Calculated properties

* cubic ScZr₃BN₃ (space group Pm-3m): DFT (r2SCAN) compression modulus 223 GPa
* 4H-GaSe: r2SCAN+rVV10 compression modulus 32 GPa [measured: GaSe (P-6m2): bulk modulus = 34 GPa (give or take 2, by compression)]